Benchmark for ZnSb2O6 (P42/mnm)

### Volume
| source | value | notes |
|---|---|---|
| SCAN | 11.31 Å³/atom | calculated |
| r2SCAN | 11.32 Å³/atom | calculated |
| BEEF-vdW | 11.94 Å³/atom | calculated |
| MS2 | 11.43 Å³/atom | calculated |
| LAK | 11.59 Å³/atom | calculated |
| PBEsol | 11.44 Å³/atom | calculated |
| HSE06+D3 | 11.06 Å³/atom | calculated |
| SevenNet-0 (machine-learned potential) | 11.8 Å³/atom | calculated |
| PBE | 11.82 Å³/atom | calculated |
| vdW-DF-cx | 11.5 Å³/atom | calculated |
| vdW-DF3-opt2 | 11.58 Å³/atom | calculated |
| LDA | 11.08 Å³/atom | calculated |
| PBE0 | 11.28 Å³/atom | calculated |
| HSE06 | 11.29 Å³/atom | calculated |
| experiment | 11.19 Å³/atom | diffraction |

### Density
| source | value | notes |
|---|---|---|
| PBEsol | 6.518 g/cm³ | calculated |
| PBE | 6.32 g/cm³ | calculated |
| derived from the RPA on the volume (on r2SCAN's orbitals) | 6.62 g/cm³ | calculated |
| HSE06 | 6.62 g/cm³ | calculated |
| r2SCAN | 6.6 g/cm³ | calculated |
| r2SCAN+rVV10 | 6.65 g/cm³ | calculated |
| experiment | 6.635 g/cm³ | ordoñezite |
| experiment | 6.75 g/cm³ | tetragonal, C4 type |
| experiment | 6.64 g/cm³ | ordonezite |

### Lattice constant a
| source | value | notes |
|---|---|---|
| MS2 | 4.696 Å | calculated |
| rVV10 | 4.762 Å | calculated |
| RPBE | 4.806 Å | calculated |
| LDA | 4.641 Å | calculated |
| r2SCAN | 4.682 Å | calculated |
| SCAN | 4.681 Å | calculated |
| vdW-DF2 | 4.827 Å | calculated |
| HSE06 | 4.683 Å | calculated |
| BEEF-vdW | 4.768 Å | calculated |
| PBE | 4.754 Å | calculated |
| PBEsol | 4.695 Å | calculated |
| B3LYP | 4.726 Å | calculated |
| optB88-vdW | 4.728 Å | calculated |
| PBE0 | 4.681 Å | calculated |
| experiment | 4.67 Å | trirutile |

### Lattice constant c
| source | value | notes |
|---|---|---|
| vdW-DF3-opt2 | 9.397 Å | calculated |
| AM05 | 9.326 Å | calculated |
| B3LYP | 9.355 Å | calculated |
| r2SCAN | 9.294 Å | calculated |
| BEEF-vdW | 9.455 Å | calculated |
| LDA | 9.26 Å | calculated |
| HSE06+D3 | 9.226 Å | calculated |
| r2SCAN0 | 9.205 Å | calculated |
| HSEsol | 9.212 Å | calculated |
| PBE | 9.416 Å | calculated |
| PBEsol | 9.341 Å | calculated |
| HSE06 | 9.265 Å | calculated |
| PBE0 | 9.265 Å | calculated |
| r2SCAN+rVV10 | 9.285 Å | calculated |
| experiment | 9.26 Å | trirutile |
| experiment | 9.265 Å | ordonezite |

### Band gap
| source | value | notes |
|---|---|---|
| r2SCAN | 1.65 eV | calculated |
| r2SCAN+rVV10, corrected for spin-orbit coupling | 1.67 eV | calculated |
| G0W0@HSE06, on the r2SCAN structure | 3.71 eV | calculated |
| AM05 | 0.84 eV | calculated |
| MS2 | 1.14 eV | calculated |
| r2SCAN, corrected for spin-orbit coupling | 1.66 eV | calculated |
| PBE0 | 3.44 eV | calculated |
| r2SCAN's gap plus its shift to 300 K, by PBEsol's harmonic phonons, and in part a learned potential's expansion of a structure that it relaxed and DFT didn't, on the r2SCAN structure | 1.26 eV | calculated |
| HLE17, on the r2SCAN structure | 1.11 eV | calculated |
| PBEsol-1/2, on the r2SCAN structure | 2.77 eV | calculated |
| DD-RSH-CAM with spin-orbit coupling, on the r2SCAN structure | 4.10 eV | calculated |
| PBEsol | 0.77 eV | calculated |
| HSE06 | 2.77 eV | calculated |
| GW (G0W0@r2SCAN) | 3.24 eV | calculated |
| experiment | 3.38 eV | optical gap, the weak onset of a forbidden direct transition, at an unstated temperature, from a Tauc plot, on a single crystal |
| experiment | 3.31 eV | single crystal, 295 K, UV-vis absorption edge |
| experiment | 3.35 eV | powder, UV-vis diffuse reflectance |

### Electron mobility at 300 K
| source | value | notes |
|---|---|---|
| AMSET (r2SCAN's bands fitted to HSE06's, with spin-orbit coupling) | 227 cm²/(V s) | calculated |
| experiment | 34.7 cm²/(V s) | single crystal, 5.3e+17 carriers per cm³, 295 K, Hall mobility, Hall effect and resistivity in a PPMS |

### Debye temperature
| source | value | notes |
|---|---|---|
| r2SCAN, from the elastic constants | 554 K | calculated |
| r2SCAN | 565 K | calculated |
| experiment | 539 K | tetragonal trirutile, ceramic, calorimetric, heat capacity |